Computed values

Crystal, Space group, Case, Functional, Remark, Result, lab value
YSc2InN4, Cmme, -, DFT-PBE, -, hole mass (harmonic mean over directions) 0.370 m_e, -
TaMo3N4, P2/m, -, PET-MAD-S 1.6 (machine-learned potential), -, energy of formation -0.7 eV/atom, -
Cd3InAlO6, R3m, -, DFT-PBE, -, theoretical smallest direct gap 0.247 eV, -
molybdenum diselenide, -, "free-standing 2D crystal, in-plane uniaxial ε = +1.2%, ⊥ shortest lattice translation", DFT (LDA), -, lowest optical phonon at the zone centre (negative if imaginary) 169.9 cm⁻¹, -
Fe5Co3Pt2, P4/mmm, "biaxial ε_∥ = -3%, (001) plane", DFT-PBEsol, doubtful, energy relative to the unstrained cell 13.58 meV/atom, -
CoAlNi2, R3m, -, DFT-PBE, -, density 7.255 g/cm³; mean distance to the nearest neighbour 2.466 Å; lattice constant a 2.601 Å; lattice constant c 23.83 Å; mean distance from the Al site to its 12 nearest neighbours 2.545 Å, -
ilmenite-type sodium niobate, -, -, DFT-PBE, doubtful: it includes the strain energy of another functional's geometry, energy of formation -2.6 eV/atom, "NaNbO3 (rhombic, Pbcm): formation enthalpy = -1325 kJ/mol, or -2.747 eV/atom (298 K)"
wurtzite gallium nitride, P63mc, -, PBE0, -, theoretical smallest direct gap 3.534 eV, "band gap = 3.45 eV (wurtzite, 298 K)"
SnGe2SeTe2, P3m1, "biaxial ε_∥ = +0.75%, (0001) plane", PET-OMAD-S (machine-learned potential), -, volume 26 Å³/atom, -
AgCuCl2, P3m1, "biaxial ε_∥ = +1.2%, (0001) plane", GFN1-xTB (tight binding), -, lowest optical phonon at the zone centre (negative if imaginary) 40.50 cm⁻¹, -
Cs3LuCl3Br3, R3m, -, DFT-PBEsol, -, energy of formation -2.1 eV/atom, -
NiCrAlO4, Imma, -, DFT (r2SCAN), -, "theoretical gap between filled and empty bands at the mesh's k-points, which can be wider than the band gap (0 if under 0.1 eV) 1.63 eV", -
TaMoCo6, P4/mmm, -, DFT (LDA), doubtful, net moment 0.0 μB/atom, -
SnGeO4, P-3m1, -, r2SCAN+rVV10, -, theoretical smallest direct gap 2.706 eV, -
SnSiO4, C2, "biaxial ε_∥ = +1.2%, (010) plane", mBJ, -, mean electron mass 0.90 m_e, -
AuGa3, Pm-3n, -, PET-OMat-S (machine-learned potential), -, elastic constant C11 57.56 GPa; elastic constant C12 53.00 GPa; elastic constant C44 -18.92 GPa, -
Ba2SrTi3O9, P-3m1, -, MACE-MPA-0 (machine-learned potential), -, energy of formation -3.2 eV/atom, -
HfTi2Nb2N5, R-3m, "uniaxial ε_[11-20] = +2.4%, ε_⊥ = 0", DFT-PBEsol, -, "density of states within about 0.2 eV of the Fermi level 0.374 states/eV per atom; energy relative to the unstrained cell 9.069 meV/atom; uniaxial stress, positive in tension 11.58 GPa", -
TlGaSe2, I222, +3% uniaxial strain along [010], DFT-PBE, -, volume 28 Å³/atom, unstrained TlGaSe2 (I4/mcm): volume = 26.01 Å³/atom (diffraction)
Zn2GeSiN4, Pc, -, DFT-PBE, -, mean electron mass 0.25 m_e, -
CrMnO4, Cmmm, -, DFT-PBE, -, volume 10 Å³/atom, "CrMnO4 (Cmcm): volume = 12.84 Å³/atom (298 K, diffraction)"
V4TlMn3O12, Im-3, -, DFT (r2SCAN), -, net moment 0.9 μB/atom, -
Pt2In3Ga, P-4m2, P = 4.5 GPa, DFT-PBE, -, change in volume -4.137 %, -
AgMnRhO4, Imma, -, DFT (r2SCAN), -, "theoretical gap between filled and empty bands at the mesh's k-points, which can be wider than the band gap (0 if under 0.1 eV) 0.00 eV", -